Calculated properties

Co3HfZn2 (P4/mmm) | HSEsol (remark: doubtful: the cell isn't fully relaxed) | atomic volume: 14.1 Å³ per atom
HfO6ScTa (P4_2nm), under uniaxial strain of +1.5% in the [100] direction | MACE-MPA-0+D3(BJ) (machine-learned potential) | atomic volume: 12.2 Å³ per atom
Al2GaV3Zn6 (C2/m), under 6 GPa | BEEF-vdW | atomic volume: 13.6 Å³ per atom
BrF2K3 (Immm), under uniaxial strain of +1.5% in the [100] direction | r2SCAN meta-GGA | atomic volume: 25.4 Å³ per atom
BaCu2Se2 (I4_1/amd) | r2SCAN meta-GGA | atomic volume: 28.0 Å³ per atom; vs experimental value: BaCu2Se2 (Pnma): volume 21.78 Å³/atom (diffraction)
In2GaAlTe4 (C2) | DFT (PBEsol) | atomic volume: 31.7 Å³ per atom
PtAs (P-3m1) | r2SCAN meta-GGA | atomic volume: 19.4 Å³ per atom
AlCaIn (P-62m) | r2SCAN meta-GGA | atomic volume: 24.9 Å³ per atom
Cs2SrSn2Se2S2 (C2/m) | PET-MAD-S 1.6 (machine-learned potential) | atomic volume: 33.9 Å³ per atom
Ba2BeN2 (I4/mmm), -0.75% uniaxial strain along [100] | MACE-MPA-0 (machine-learned potential) | atomic volume: 20.5 Å³ per atom
Ir2Nb (I4/mmm) | vdW-DF3-opt1 | atomic volume: 15.7 Å³ per atom
Br2CsI4In2Y (P1) | DFT (PBEsol) | atomic volume: 44.3 Å³ per atom
NbAuAl (P63/mmc) | r2SCAN-L | atomic volume: 16.8 Å³ per atom
CCo2RuSc (P4/mmm), ε_biax = -2% in the (001) plane | DFT (PBEsol) | atomic volume: 11.2 Å³ per atom
LuMgNO (P4/mmm), ε_biax = +1% in the (110) plane | rSCAN | atomic volume: 12.1 Å³ per atom
IK2NaO (P4/mmm) | r2SCAN meta-GGA | atomic volume: 27.0 Å³ per atom